Simulation summary

With RPBE, we obtain for TiNi6Pt4ZnAl8 (1110) (I4/mmm, No. 139) an Ead of C using RPBE of 2.70 eV.

With r2SCAN+D4, we obtain for beta-V2O5 (P21/m) a theoretical lowest direct bandgap of 2.11 eV. In experiments on V2O5 (Pmmn), the smallest direct gap is 2.3 eV (powder, diffuse reflectance).

Calculations on Zr3Pb2C2 (P-3m1, No. 164) with r2SCAN meta-GGA yield a magnetic moment per atom of 0.00 μB/atom.

Calculations on Ba3SrCu2Sc2O6Te2 (P4mm, No. 99) with HSE06 hybrid DFT yield a theoretical lowest direct bandgap of 2.22 eV and a theoretical E_gap with SO coupling of 1.99 eV.

Calculations on the (100) surface of Cu3P (I-43d) with RPBE yield an Ead of O using RPBE of 0.91 eV.

Calculations on Mg3Zn5Mo8O31(O2) (Pm, No. 6) with r2SCAN meta-GGA yield a magnetic moment per atom of 0.00 μB/atom.

Calculations on CuPt2Ru2IrO12 (Cmmm, No. 65) with r2SCAN meta-GGA yield an atomic volume of 10.5 A^3/atom.

With r2SCAN meta-GGA, we obtain for ScTa4Ge3 (I4/mcm, No. 140) a magnetic moment per atom of 0.00 μB/atom.

Calculations on Ra2ZrTaO6 (Fm-3m, No. 225) with r2SCAN meta-GGA yield a bulk elastic modulus of 173 GPa.

Calculations on AgHg(BF4)F6 (R-3, No. 148) with HSE06 hybrid DFT yield a theoretical energy gap of 3.18 eV.

Calculations on NaInTe2 (I4/mcm, No. 140) with r2SCAN+rVV10 yield a ρ of 5.29 g/cm^3, an energy relative to the most stable decomposition products of -20 meV/atom and a cohesive energy of the solid of 2.93 eV per atom.

With r2SCAN+U, we obtain for Cu3VO4 (I-42m) a formation energy of -1.34 eV per atom.